TiSiO4 (Cmmm) / PBE / density: 4.138 g/cm³ / mean distance to the nearest neighbour: 1.840 Å / lattice constant a: 6.295 Å / lattice constant b: 6.360 Å / lattice constant c: 2.805 Å / mean distance from the Ti site to its 6 nearest neighbours: 1.958 Å
Al3PAsSb (Imm2, no. 44), at the lattice parameters of Ga3PAsSb / PBE / computed band gap: 1.13 eV
clausthalite (PbSe) / PBEsol / shear modulus (Hill average): 30.52 GPa / Young's modulus (Hill average): 77.07 GPa / elastic constant C11: 139.7 GPa / elastic constant C12: 11.33 GPa / elastic constant C44: 17.60 GPa / Poisson's ratio (Hill average): 0.263; vs measured: shear modulus 25.9 GPa (clausthalite), Young's modulus 64.8 GPa, C11 123.7 GPa (300 K), C12 19.3 GPa (rock salt, 298 K), C44 15.9 GPa (300 K), Poisson's ratio 0.29 (rock salt, ultrasonic sound velocity)
intermetallic MgMn5Ir2 (Amm2, no. 38) / MACE-MPA-0 (machine-learned potential) / volume: 13.5 Å³/atom